First-principles data

With DFT (r2SCAN), we obtain for neutral antisite C on the Si sublattice (site 2 of 2) in TiSiC<sub>2</sub> (No. 156) (32-site supercell) a computed widest gap near the Fermi level of 1.082 eV and a computed gap between filled and empty levels of 1.082 eV.
As measured, undoped PbI2 (P-3m1) has a band gap of 2.4 eV (approximate). Calculations on a neutral I vacancy in 2H-PbI<sub>2</sub> (-3% biaxial strain in the (0001) plane, 27-atom supercell) with DFT (LDA) (remark: doubtful: the moment doesn't fit the electron count, so bands are partly filled on this k-mesh) yield a computed widest gap near the Fermi level of 1.032 eV and a computed gap between filled and empty levels of 0.000 eV.
With revTPSS, we obtain for a neutral Zr vacancy in a sheet of ZrNCl (24-atom cell) (remark: doubtful: the run may have ended in a false, metastable or unconverged electronic or spin state) a computed widest gap near the Fermi level of 1.103 eV and a computed gap between filled and empty levels of 0.136 eV.
Calculations on Al<sub>2</sub>B<sub>3</sub>N<sub>5</sub> (No. 160) with DFT (r2SCAN) yield a computed widest gap near the Fermi level of 3.371 eV and a computed gap between filled and empty levels of 3.371 eV.
With HSE06+D3(BJ), we obtain for GaAl<sub>2</sub>PAs<sub>2</sub> (No. 156) a computed widest gap near the Fermi level of 2.007 eV and a computed gap between filled and empty levels of 2.007 eV.
Measurements on undoped SiO2 (amorphous, fused silica) find a band gap of 8.9 eV. With HSE06@PBE, we obtain for a neutral O vacancy in α-cristobalite SiO<sub>2</sub> (No. 92) (24-site supercell) a computed widest gap near the Fermi level of 6.971 eV and a computed gap between filled and empty levels of 6.971 eV.
With HSE06@PBE, we obtain for Ga3AlP4 (Pmm2) a computed widest gap near the Fermi level of 2.269 eV and a computed gap between filled and empty levels of 2.269 eV.
Calculations on the neutral F interstitial in K<sub>3</sub>Ta<sub>2</sub>NbO<sub>9</sub> (No. 123) (30-site supercell) with DFT (PBE) yield a computed widest gap near the Fermi level of 1.227 eV and a computed gap between filled and empty levels of 1.227 eV.
With DFT (PBEsol), we obtain for B substituting for C (site 5 of 6) in SnSi5C6 (Cm) (16.7% B) a computed widest gap near the Fermi level of 0.659 eV and a computed gap between filled and empty levels of 0.000 eV.
Calculations on NaCrSe2 (R-3m) with r2SCAN+rVV10 yield a computed widest gap near the Fermi level of 1.066 eV and a computed gap between filled and empty levels of 1.066 eV.
Experiment gives undoped BiOBr (P4/nmm) a band gap of 2.92 eV (experimental value quoted from Springer Materials). Calculations on a neutral H interstitial in tetragonal BiOBr (P4/nmm) (24-atom cell) with DFT (LDA) yield a computed widest gap near the Fermi level of 1.924 eV and a computed gap between filled and empty levels of 0.000 eV.
With r2SCAN+rVV10, we obtain for F substituting for O (site 1 of 3) in ScLuAl2O6 (P-3m1) (1 in 18) a computed widest gap near the Fermi level of 4.511 eV and a computed gap between filled and empty levels of 0.000 eV.
Calculations on Hf2S3Se (P3m1) (under -1.5% of biaxial strain in the (0001) plane) with vdW-DF-cx yield a computed widest gap near the Fermi level of 0.266 eV and a computed gap between filled and empty levels of 0.266 eV.
With HSE06@PBE, we obtain for GeSi<sub>6</sub> (No. 8) (remark: doubtful: the k-points may have missed a band edge, or a crossing of bands) a computed widest gap near the Fermi level of 1.156 eV and a computed gap between filled and empty levels of 1.156 eV.
With HSE06@PBE, we obtain for the neutral F self-interstitial in CsTlSnF<sub>6</sub> (No. 156) (27-site supercell) a computed widest gap near the Fermi level of 3.345 eV, a computed gap between filled and empty levels of 1.358 eV, a net spin moment of the cell of 1 μB and a largest spin moment on one atom of 0.291 μB.
When MgF2 (P42/mnm) is measured, the band gap is 12.2 eV. Calculations on pyrite-type MgF<sub>2</sub> with PBE+D3(BJ) yield a computed widest gap near the Fermi level of 6.933 eV and a computed gap between filled and empty levels of 6.933 eV.
Calculations on an In-on-La substitution in LaLuF<sub>6</sub> (No. 10) (substituted fraction x = 1/4) with DFT (PBE) yield a computed widest gap near the Fermi level of 5.355 eV and a computed gap between filled and empty levels of 5.355 eV.
Calculations on Sc3InGa2N6 (P3m1) with DFT (PBEsol) yield a computed widest gap near the Fermi level of 1.028 eV and a computed gap between filled and empty levels of 1.028 eV.
With DFT (r2SCAN), we obtain for an Al-on-Si substitution in ordered Ge<sub>0.5</sub>Si<sub>0.5</sub>O<sub>2</sub> (No. 65) (doped at 1 in 4, biaxially strained by +1% in the (001) plane (tetragonal {001})) a computed widest gap near the Fermi level of 3.752 eV and a computed gap between filled and empty levels of 0.000 eV.
Calculations on As substituting for Se (site 2 of 3) in Ga4Se3S (P3m1) (1 in 12) with PBE+D3(BJ) (remark: doubtful: the moment doesn't fit the electron count, so bands are partly filled on this k-mesh) yield a computed widest gap near the Fermi level of 0.702 eV and a computed gap between filled and empty levels of 0.000 eV.
With vdW-DF-C09, we obtain for neutral antisite Al on the Ga sublattice (site 3 of 4) in InGa<sub>2</sub>AlP<sub>4</sub> (No. 160) (48-site supercell) a computed widest gap near the Fermi level of 1.002 eV and a computed gap between filled and empty levels of 1.002 eV.
With optB88-vdW, we obtain for Li<sub>3</sub>Cl<sub>2</sub>Br (No. 12) a computed widest gap near the Fermi level of 5.637 eV and a computed gap between filled and empty levels of 5.637 eV.
With hybrid DFT (HSE06), we obtain for an As-on-O substitution (site 1 of 2) in GeHfO<sub>4</sub> (No. 186) (substituted fraction x = 1/24) (remark: doubtful) a computed widest gap near the Fermi level of 2.452 eV.
Calculations on a neutral O vacancy (site 4 of 5) in TaNbO<sub>5</sub> (No. 6) (28-site supercell) with WC yield a computed widest gap near the Fermi level of 1.575 eV and a computed gap between filled and empty levels of 0.000 eV.